Simulation summary

HSE06 hybrid DFT gives Ni2GaS3 [Cc] a calculated smallest direct band-gap energy E_g,dir of 1.40 eV. r2SCAN meta-GGA predicts that Mn2TiSi [P4/mmm] has a real part of the dielectric constant at a wavelength of 633 nm of 7.1 and an ε_2 at 633 nm of 24. HSE06 hybrid DFT predicts that C₁₆H₂₂Cl₆F₂N₂Sn [P1̄, no. 2] has a calculated E_gap of 3.8 eV. Experiment gives C16H22Cl6F2N2Sn (P-1) an optical gap of 4.24 eV. r²SCAN+SOC gives BiCuO₂ [Immm, no. 71] a valence-band spin splitting of 0.00 meV, a valence-band spin-splitting strength α_v of 0.00 eV Å, a CB spin splitting of 0.00 meV and a conduction-band spin-splitting coefficient α of 0.00 eV Å.